Simulation summary

* Al₅As₃PSb in #8: revPBE (remark: doubtful) average electron effective mass 0.33 mₑ
* Cl₄PbSr in #166: HSE06@PBE theoretical E_g (direct) 5.237 eV
* AuCrS₂ in #166: DFT-r2SCAN (remark: doubtful: it includes the strain energy of another functional's geometry) E_f -0.74 eV/atom
* Cr4GaAlC2 in P-6m2: PET-OMat-S (machine-learned potential) E_f -0.19 eV/atom
* HfTi₂W₈Zr in #156, -1.2% (0001) biaxial strain: PET-MAD-S 1.6 (machine-learned potential) strain-induced change in total energy 5.617 meV per atom, direction-averaged in-plane stress σ_ip (positive for tension) -4.287 GPa
* MoNb₂S₈W in #187: GFN1-xTB (tight binding) (remark: doubtful: it relaxed to a cell whose proportions differ from the given one's by over 8%) electronic DOS in a window of about ±0.4 eV centered on the Fermi energy 0.484 states/eV per atom
* LaSb₂Te₂Y in #99: DFT-r2SCAN (remark: doubtful) electronic DOS in a window of about ±0.2 eV centered on the Fermi energy 0.121 states/eV per atom
* Al₄InN₆Y in #156: DFT-PBEsol mass per unit volume 4.421 g/cm³, average nearest-neighbor distance ⟨d_NN⟩ 1.934 Å, lattice parameter along the a axis 3.272 Å, lattice parameter c 16.03 Å, mean bond length between the Y site and its 4 nearest neighbours 2.168 Å
* AsBrW, nanosheet: rev-vdW-DF2 (remark: doubtful) VBM depth below vacuum 5.84 eV
* Al₂CaGe₂ in #164, +1.6% uniaxial strain parallel to [0001]: DFT-PBE lattice parameter along the a axis 4.194 Å, lattice parameter c 7.274 Å, mass per unit volume 3.587 g/cm³, average nearest-neighbor distance ⟨d_NN⟩ 2.660 Å, shortest Ca–X distance (X in the first shell) 3.076 Å, longest Ca bond length in the first coordination shell 3.076 Å; vs experiment: unstrained Al2CaGe2 (P-3m1): a = 4.176, c = 7.177 Å (293 K, diffraction)
* LiZr in #221, constrained to the ZrRu lattice: DFT-PBEsol theoretical bandgap 0.00 eV
* K2AgCrF6 in Fm-3m: DFT-r2SCAN net magnetization 0.30 Bohr magnetons per atom